HfTiSn2O8 in P3m1 by DFT-PBE => volume 28.5 Å³/atom
tetragonal cuprous mercuric iodide by PET-OMat-S+D3(BJ) (machine-learned potential) => volume 31.5 Å³/atom; vs measured: volume 32.45 Å³/atom (diffraction)
GeSi2 in Imm2 by MACE-MPA-0 (machine-learned potential) => volume 21.3 Å³/atom
vacancy-ordered double perovskite rubidium chloroplatinate by DFT-PBE => volume 29.6 Å³/atom; vs measured: volume 26.82 Å³/atom (diffraction)
β-hafnium nitride bromide by PBE+D3(BJ) => volume 18.2 Å³/atom; vs measured: HfNBr (Pmmn): volume 21.12 Å³/atom (diffraction)
WO3 in R-3m by DFT-PBE => volume 14.1 Å³/atom; vs measured: WO3 (P21/c): volume 13.22 Å³/atom (diffraction)
SnSiO4 in I41md by DFT-PBE => volume 10.5 Å³/atom
Cd2NF in R-3m by DFT-PBEsol => volume 14.4 Å³/atom
NbW3S8 in Cm by r2SCAN+D3(BJ) => volume 18.1 Å³/atom
CdSnTe3 in R3m by PET-OMat-S (machine-learned potential) => volume 30.8 Å³/atom
SnGeO4 in P-42_1m by rigid-ion Morse (force field) => volume 10.6 Å³/atom
PbBi in P4/mmm by PET-OMat-S (machine-learned potential) => volume 32.1 Å³/atom